Calculated properties

Q: What does r2SCAN give for the calcium gallium arsenide CaGa2As2 [R-3m, no. 166] (+2% [11-20] uniaxial strain)?
A: The atomic volume is 23 Å³/atom.

Q: What does WC give for Rb2CaH4 [I4/mmm] (-1% biaxial strain in the (110) plane)?
A: The atomic volume is 20 Å³/atom.
As measured, unstrained Rb2CaH4 (I4/mmm) has a volume of 21.43 Å³/atom (diffraction).

Q: What does r2SCAN give for SnPbSeTe [P4/mmm, no. 123] (+1.5% [100] uniaxial strain)?
A: The atomic volume is 31 Å³/atom.

Q: What does EAM (force field) give for intermetallic W6Ag [Fmmm, no. 69] (+0.8% biaxial strain parallel to (100))?
A: The atomic volume is 16 Å³/atom.

Q: What does MACE-MPA-0 (machine-learned potential) give for Ta2Mo4CN5 [P3m1]?
A: The atomic volume is 10 Å³/atom.

Task: estimate the r2SCAN+D3(BJ) result for SbB3N4 [Imm2, no. 44].
Answer: atomic volume 13 Å³/atom

Task: estimate the MACE-MPA-0 (machine-learned potential) result for the platinum cobalt boride PtCoB2 [Pmn21, no. 31].
Answer: atomic volume 10 Å³/atom

Q: What does PET-OMat-S (machine-learned potential) give for the zinc indium aluminum oxide Zn3InAlO6 [R3m, no. 160] (-1% biaxial strain parallel to (0001))?
A: The atomic volume is 12 Å³/atom.

Task: estimate the PET-OMat-S (machine-learned potential) result for ordered Si1.5Ge0.5C [I-4m2, no. 119].
Answer: atomic volume 13 Å³/atom

Q: What does PBE give for Pd6GeSi2 [P-6, no. 174] (-1% [0001] uniaxial strain)?
A: The atomic volume is 15 Å³/atom.

Q: What does EAM (force field) give for face-centered cubic titanium?
A: The atomic volume is 18 Å³/atom.
When Ti (P63/mmc) is measured, the volume is 17.64 Å³/atom (diffraction).

Q: What does PBEsol give for rock salt sodium fluoride [Fm-3m, no. 225]?
A: The atomic volume is 12 Å³/atom.
Experimentally, it has a volume of 12.44 Å³/atom (303 K, diffraction).

Q: What does PBEsol give for the indium gallium antimonide In2GaSb3 [Imm2, no. 44]?
A: The atomic volume is 33 Å³/atom.

Q: What does MACE-MPA-0 (machine-learned potential) give for Zr2Hf2C3N [R3m, no. 160] (+1% [0001] uniaxial strain)?
A: The atomic volume is 13 Å³/atom.

Q: What does LDA give for the indium gold sulfide InAuS [Cmme, no. 67]?
A: The atomic volume is 26 Å³/atom.

Task: estimate the MACE-MPA-0 (machine-learned potential) result for the aluminum indium gallium arsenide AlInGa4As6 [Cm, no. 8] (+3.6% biaxial strain parallel to (001)).
Answer: atomic volume 26 Å³/atom

Task: estimate the PBEsol result for δ-tungsten mononitride [P-6m2, no. 187] (-1% biaxial strain parallel to (11-20)).
Answer: atomic volume 10 Å³/atom
In the lab, unstrained WN (P-6m2) shows a volume of 10.23 Å³/atom (diffraction).

Task: estimate the PBE result for zinc blende cadmium sulfide [F-43m, no. 216].
Answer: atomic volume 26 Å³/atom
When it is measured, the volume is 24.81 Å³/atom (diffraction).

Q: What does PBEsol give for CSi3 [Cmcm, no. 63]?
A: The atomic volume is 15 Å³/atom.

Q: What does SevenNet-l3i5+D3(BJ) (machine-learned potential) give for SnSe2 (tin diselenide) [I-42d, no. 122]?
A: The atomic volume is 31 Å³/atom.
Measurements on SnSe2 (P-3m1) find a volume of 25.73 Å³/atom (diffraction).

Q: What does MACE-MPA-0 (machine-learned potential) give for K2MoCl3Br3 [R3m]?
A: The atomic volume is 32 Å³/atom.

Task: estimate the r2SCAN result for Ag3CuIn8 [C222] (-3% biaxial strain in the (001) plane).
Answer: atomic volume 21 Å³/atom

Q: What does LDA give for rutile-type ZrO2 [P42/mnm]?
A: The atomic volume is 12 Å³/atom.
Experimentally, ZrO2 (P21/c) has a volume of 11.72 Å³/atom (diffraction).

Task: estimate the PW91 result for ZnO (zinc oxide) (-2% [1-100] uniaxial strain).
Answer: atomic volume 12 Å³/atom
In the lab, unstrained ZnO (P63mc) shows a volume of 11.90 Å³/atom (293 K, diffraction).